DFT results

Crystal & Space group & Functional & Volume [Å³ per atom] & experimental value \\
\hline
orthorhombic ScWO$_{4}$ & Cmmm & r2SCAN+U & 12 & - \\
orthorhombic Ca(N$_{3}$)$_{2}$ (calcium azide) & Fddd & r2SCAN meta-GGA & 13 & - \\
trigonal Ga$_{2}$ZrF$_{6}$ & P-3m1 & r2SCAN+rVV10 & 18 & - \\
trigonal Pt$_{2}$In$_{3}$ & P-3m1 & r2SCAN meta-GGA & 20 & - \\
monoclinic YScO$_{2}$(O$_{2}$) & C2/m & HSE06 hybrid DFT & 12 & - \\
monoclinic Cu$_{2}$ZnSiTeS$_{3}$ & Cm & HSE06 hybrid DFT & 20 & - \\
cubic BaScO$_{3}$ & Pm-3m & r2SCAN meta-GGA & 15 & - \\
Chevrel phase CaMo$_{6}$S$_{8}$ & - & r2SCAN+rVV10 & 18 & - \\
monoclinic MgRuO$_{4}$ & P2$_{1}$/c & r2SCAN meta-GGA & 11 & - \\
orthorhombic NbVCo & Amm2 & r2SCAN meta-GGA & 14 & - \\
cubic SrPtGe & P2$_{1}$3 & r2SCAN+rVV10 & 24 & - \\
HfFe2Si2 & Pbcm & r2SCAN meta-GGA & 13 & - \\
tetragonal UNi$_{8}$ & I4/mmm & r2SCAN meta-GGA & 12 & - \\
chalcopyrite ZnSnP2 & I-42d & HSEsol & 22 & - \\
In4AsP3 & Amm2 & r2SCAN+rVV10 & 26 & - \\
L21 ScNi$_{2}$Ga & - & r2SCAN meta-GGA & 13 & volume = 13.67 Å³/atom (diffraction) \\
monoclinic Ge$_{2}$SiAs$_{3}$ & C2/m & r2SCAN+rVV10 & 23 & - \\
WPd12 & Im-3 & r2SCAN meta-GGA & 16 & - \\
MnRuAs & P-62m & r2SCAN meta-GGA & 15 & volume = 14.76 Å³/atom (diffraction) \\
rhombohedral Th$_{2}$Zn$_{2}$Te & R-3m & r2SCAN+rVV10 & 26 & - \\
orthorhombic RbNa$_{3}$Hg$_{4}$ & Pmma & r2SCAN meta-GGA & 30 & - \\
trigonal FeTi$_{3}$S$_{6}$ & P-31c & r2SCAN meta-GGA & 18 & - \\
hexagonal ThFe$_{4}$Co & P-6m2 & r2SCAN meta-GGA & 15 & - \\
YMn2O5 & Pbam & r2SCAN+U & 11 & - \\